F6MnRb3 [I4_1/a, no. 88]
functional: r²SCAN+U
calculated band gap: 1.52 eV

V3O5F [Pc]
functional: r²SCAN+U+rVV10
density: 4.59 g/cm³
energy above competing phases: -8 meV/atom

O2Si [P-62c, no. 190]
functional: PBE
formation energy: -2.76 eV/atom
experiment: O2Si (phase not stated): formation enthalpy = -910.9 kJ/mol (298 K)

BiClS [P6_3mc, no. 186]
functional: r²SCAN+rVV10
density: 5.47 g/cm³
energy above competing phases: 53 meV/atom
cohesive energy: 3.09 eV/atom
experiment: BiClS (Pnma): density = 6.04 g/cm³ (298 K, X-ray)

Al2ClFO2 [P2_1, no. 4]
functional: r²SCAN+rVV10
net magnetic moment: 0.00 μB/atom

MoTe2 [P21/m]
functional: r²SCAN+D4
calculated band gap: 0.00 eV
experiment: MoTe2 (P21/m): band gap = 0.01 eV (film, 1 layer, Arrhenius fit of resistance near charge neutrality)

alpha-OsP4 [P21/c]
functional: r²SCAN
volume: 15.5 Å³/atom

Ag5O6Pb2 [P-31m, no. 162]
functional: r²SCAN
net magnetic moment: 0.00 μB/atom